Within DFT-PBEsol, hexagonal ScN (scandium nitride) (P6₃mc) (on the lattice of GaN) (remark: doubtful; without LO-TO splitting) is found to have a highest optical phonon frequency at Γ of 724 cm^-1. In the lab, ScN (Fm-3m) shows a highest zone-centre phonon of 340.7 cm⁻¹ (film, spectroscopic ellipsometry).
zinc-blende aluminum nitride was studied in SevenNet-l3i5+D3(BJ) (machine-learned potential) (remark: without LO-TO splitting), where its highest optical phonon frequency at Γ equals 644 cm^-1. In experiments on AlN (F-43m), the highest zone-centre phonon is 646 cm⁻¹ (film, infrared spectroscopic ellipsometry).